{"compound": "In4AlN5", "space_group": "C2/m", "system": "-2% biaxial strain in the (001) plane", "method": "PBEsol", "longest distance from Al to its first shell of neighbours [Å]": 2.173, "strain normal to the (001) plane [%]": 1.612}
{"compound": "stishovite (silicon(IV) oxide)", "space_group": "P42/mnm", "method": "PBEsol", "remark": "doubtful", "energy relative to the C2/c structure [meV/atom]": 58.00}
{"compound": "KAgBrI", "space_group": "R3m", "method": "PBE", "computed band gap [eV]": 2.1}
{"compound": "SnSi5", "space_group": "P3m1", "method": "PBE", "remark": "without LO-TO splitting", "highest zone-center phonon frequency [cm⁻¹]": 483}
{"compound": "Co3ZnSi5", "space_group": "P3m1", "system": "+3.6% biaxial strain in the (0001) plane, other dimensions held", "method": "PBE", "remark": "doubtful", "density of states within about 0.2 eV of the Fermi level [states/eV per atom]": 0.549, "energy relative to the unstrained cell [meV/atom]": 34.76}
{"compound": "Ta3CN2", "space_group": "Imm2", "system": "+1.12% shear strain between [001] and [100]", "method": "PET-MAD-S 1.6 (machine-learned potential)", "energy relative to the unstrained cell [meV/atom]": 0.902, "shear stress [GPa]": 2.072}
{"compound": "Sn4S5Te3", "space_group": "Cm", "system": "+3% isotropic strain within the (100) plane", "method": "PBE+D3(BJ)", "longest distance from S to its first shell of neighbours [Å]": 2.725, "strain normal to the (100) plane [%]": -3.225}
{"compound": "yttrium orthoniobate", "space_group": "P2/c", "system": "+1.6% isotropic strain within the (001) plane", "method": "PBEsol", "energy relative to the unstrained cell [meV/atom]": 4.941, "mean in-plane stress, positive in tension [GPa]": 4.135}
{"compound": "Mo2Se3Te", "space_group": "P3m1", "system": "-2.25% isotropic strain within the (0001) plane", "method": "PBE+D3(BJ)", "volume [Å³ per atom]": 20}
{"compound": "δ-LiV2O5", "space_group": "Cmcm", "method": "AM05", "formation energy [eV per atom]": -2.4}
{"compound": "Dy2FeGa2", "space_group": "C2/m", "method": "PBE", "lattice constant a [Å]": 10.66, "lattice constant b [Å]": 4.262, "lattice constant c [Å]": 10.37, "β of the conventional cell [°]": 117.5}
{"compound": "Rb2SeBr6", "space_group": "Fm-3m", "system": "same cell size and shape as K2SeBr6", "method": "PET-OMAD-S (machine-learned potential)", "shear modulus (Hill average) [GPa]": 8.39, "Young's modulus (Hill average) [GPa]": 21.56, "elastic constant C11 [GPa]": 24.28, "elastic constant C12 [GPa]": 12.88, "elastic constant C44 [GPa]": 10.87, "Poisson's ratio (Hill average)": 0.285}
{"compound": "WMo2ReSe8", "space_group": "Pmm2", "system": "+2% biaxial strain in the (010) plane", "method": "optB88-vdW", "volume [Å³ per atom]": 22}
{"compound": "LiAg2VO4", "space_group": "Pmn21", "method": "r²SCAN", "net magnetic moment [μB per atom]": 0.0}
{"compound": "Nb2Mo2SSe7", "space_group": "P3m1", "system": "-0.5% biaxial strain in the (0001) plane", "method": "optB88-vdW", "density of states within about 0.4 eV of the Fermi level [states/eV per atom]": 0.388}
{"compound": "GeSi2N4", "space_group": "Cc", "system": "+2% biaxial strain in the (001) plane, other dimensions held", "method": "PBEsol", "mean distance to the nearest neighbour [Å]": 1.778, "shortest distance from Ge to its first shell of neighbours [Å]": 1.848, "longest distance from Ge to its first shell of neighbours [Å]": 1.885}
{"compound": "niobium(IV) oxide", "space_group": "P42/mnm", "system": "same cell size and shape as TiO2", "method": "PBEsol", "density of states within about 0.2 eV of the Fermi level [states/eV per atom]": 0.583}
{"compound": "Na2TaNbO6", "space_group": "R3", "system": "+1% isotropic strain within the (0001) plane", "method": "HSE06@PBE", "computed smallest direct gap [eV]": 4.606}
{"compound": "AgNbS3", "space_group": "R-3", "system": "R3 ordering, 38% unlike pairs", "method": "MACE-MPA-0 (machine-learned potential)", "formation energy [eV per atom]": -0.5}
{"compound": "Ni2AuIn3", "space_group": "Cmmm", "method": "PET-OMat-S (machine-learned potential)", "volume [Å³ per atom]": 19}
{"compound": "MgZnF4", "space_group": "I41/amd", "system": "at 7.5 GPa", "method": "PBE+D3", "remark": "doubtful", "hole mass (harmonic mean over directions) [m_e]": 2.304}
{"compound": "Ba2HgGeO5", "space_group": "Pmm2", "method": "PBE", "computed band gap [eV]": 0.0}
{"compound": "SbTaN2O", "space_group": "Fmmm", "method": "PBEsol", "density [g/cm³]": 8.953, "mean distance to the nearest neighbour [Å]": 2.061, "lattice constant a [Å]": 7.705, "lattice constant b [Å]": 8.031, "lattice constant c [Å]": 8.314, "mean distance from the Sb site to its 8 nearest neighbours [Å]": 2.671}
{"compound": "MgZnO2", "space_group": "P3m1", "system": "uniaxial [11-20] strain of -2.4%, laterally clamped", "method": "PBE", "remark": "without LO-TO splitting", "highest zone-center phonon frequency [cm⁻¹]": 539}
{"compound": "carbon dioxide", "space_group": "C2/c", "measured": "CO2 (Pa-3): volume 14.82 Å³/atom (150 K, diffraction)", "method": "PBEsol", "volume [Å³ per atom]": 8}
{"compound": "Mg4GeSiO8", "space_group": "P3m1", "method": "rev-vdW-DF2", "computed smallest direct gap [eV]": 3.999}
{"compound": "Li8Se3O", "space_group": "Pm-3m", "method": "PBE", "remark": "doubtful", "hole mass (harmonic mean over directions) [m_e]": 0.890}
{"compound": "zinc telluride", "system": "uniaxial strain ε = -4.5% along [110]", "measured": "unstrained ZnTe (F-43m): band gap 2.39 eV (2 K)", "method": "PBE", "computed smallest direct gap [eV]": 0.912}
{"compound": "theta-triiron carbide", "measured": "formation enthalpy 25.1 kJ/mol (298 K)", "method": "WC", "remark": "doubtful: it includes the strain energy of another functional's geometry", "formation energy [eV per atom]": 0.0}
{"compound": "Ge5S2Se3", "space_group": "Immm", "system": "at 2 GPa", "method": "PBEsol", "volume [Å³ per atom]": 20}
{"compound": "Be2Zn2S3Se", "space_group": "P3m1", "method": "PBE+D3", "mean electron effective mass [electron masses]": 0.23}
{"compound": "ZrHf3O8", "space_group": "I-42d", "method": "PBE", "volume [Å³ per atom]": 14}